PBEsol gives $\mathrm{V_{N}}^{×}$ in Mg$_2$SnSiN$_4$ (I$\bar{4}$) (32-atom cell) (remark: doubtful: the moment doesn't fit the electron count, so bands are partly filled on this k-mesh) a net magnetic moment of the simulation cell (spin only) of 0.857 μB and a maximum spin magnetic moment on a single atom of 0.115 μB. PBEsol0 predicts that a neutral S vacancy (site 1 of 2) in a sheet of W4S3O5 (36-atom cell) (remark: doubtful) has a VBM depth below vacuum of 6.06 eV. rVV10 gives a sheet of FeI2 (P-3m1) (2 layers) an energy of cleavage of 0.31 J/m^2. r2SCAN predicts that LaY$_2$AlO$_6$ (R3) has an enthalpy of formation of -3.57 eV/atom. r2SCAN gives Hg2SSe (P3m1) an enthalpy of formation of -0.23 eV/atom. PBEsol gives the (100) face of BaCu$_2$PAs (I4mm) (4.1 Å film) a theoretical bandgap energy of 0.00 eV. LDA predicts that MgCo$_6$Si$_4$Ge$_2$ (P3m1) has an electronic DOS in a window of about ±0.4 eV centered on the Fermi energy of 0.510 states/eV per atom. PET-OMat-S (machine-learned potential) predicts that Pd$_5$PtGe$_3$ (Amm2) has a transverse wave speed c$_T$ in a polycrystalline solid of 1.800 km s⁻¹ and an elastic Debye temperature θ$_D$ of 242.6 K. PBEsol predicts that the (10-10) surface of MgCo2 (P63/mmc) (12.3 Å film) has a vacuum work function of 3.84 eV. SevenNet-l3i5 (machine-learned potential) gives cubic SrSnO$_3$ (Pm$\bar{3}$m) a volume of 13.9 A^3/atom. When SrSnO3 (Pnma) is measured, the volume is 13.07 Å³/atom (diffraction). PBEsol gives the (11$\bar{2}$0) face of 2H-Si$_{0.5}$Ge$_{0.5}$ (5.9 Å film, hydrogen-capped) a z$_{max}$ − z$_{min}$ of the non-H nuclei in the slab of 3.861 angstrom and a closest contact distance among atoms other than hydrogen of 2.389 angstrom. PBE gives the (11$\bar{2}$0) face of ordered Al$_{0.5}$Ga$_{0.5}$N (P3m1) (6.3 Å film) a conduction band minimum below the vacuum level of 3.67 eV.